DFT results

[RPBE+D3] wurtzite AlSb (P6_3mc): C33 = 113.2 GPa, C44 = 23.46 GPa
[r2SCAN+D3(BJ)] wurtzite CdSe: C33 = 83.59 GPa, C44 = 12.38 GPa, ν_H = 0.377, v_L (polycrystal) = 3.607 km/s, transverse elastic wave velocity in the polycrystal = 1.601 km/s, θ_D from the mean sound velocity = 176.3 K; vs experiment: C33 83.6 GPa (single crystal, 298 K), C44 13.15 GPa (single crystal, 300 K), Poisson's ratio 0.37, longitudinal speed of sound 3.86 km/s (single crystal, 300 K, piezoelectrically active mode), transverse speed of sound 1540 m/s (hexagonal, class 6mm, piezoelectrically stiffened shear mode v4D), Debye temperature 180 K